[DFT-PBE] beta-GaN(1 1 0) surface, 9.6 Å thick film: calculated minimum direct band gap = 1.528 eV [observed: bulk GaN (cubic, F-43m): band gap = 3.3 eV]
[DFT (LDA)] Cd₃S₂Se(1 0 0) surface (Imm2), 8.4 Å thick film: calculated minimum direct band gap = 1.432 eV
[DFT (LDA)] orthorhombic MgSiN2 (Pna21): calculated minimum direct band gap = 4.380 eV [observed: MgSiN2 (Pna21): smallest direct gap = 6.35 eV (film, optical transmittance)]
[GLLB-SC] Hg₃B₂O₆ (R3̄c): calculated minimum direct band gap = 4.165 eV
[DFT-PBEsol] InGaO₃ II: calculated minimum direct band gap = 1.743 eV [observed: InGaO3 (β-Ga2O3 type, C2/m): band gap = 3.3 eV (approximate)]
[DFT-HSE06] beta-Sn₃N₄(0001) surface (P6₃/m), 5.2 Å thick film: calculated minimum direct band gap = 0.978 eV [observed: bulk Sn3N4 (Fd-3m): band gap = 1.6 eV (powder, soft X-ray absorption and emission spectroscopy)]
[DFT-PBEsol] GaAlNAs(112̄0) surface (P3m1), 3.5 Å thick film: calculated minimum direct band gap = 2.181 eV
[DFT-HSE06] KF (Fm-3m), (001) surface, 10.6 Å film: calculated minimum direct band gap = 6.723 eV [observed: bulk KF (rocksalt, Fm-3m): band gap = 10.7 eV]
[HSE06@PBE] CsCNO (Pnma): calculated minimum direct band gap = 5.880 eV
[HSE06@PBE] wurtzite AlAs (P63mc), (10-10) surface, 13.9 Å film: calculated minimum direct band gap = 2.335 eV [observed: bulk AlAs (zincblende, F-43m): smallest direct gap = 3.14 eV (300 K, transmission)]
[DFT-PBEsol] rhombohedral LaOF(112̄0) surface (R3̄m), 8.0 Å thick film: calculated minimum direct band gap = 3.729 eV
[DFT-PBEsol] Li₃AlGa₂O₆ (C2/m): calculated minimum direct band gap = 1.843 eV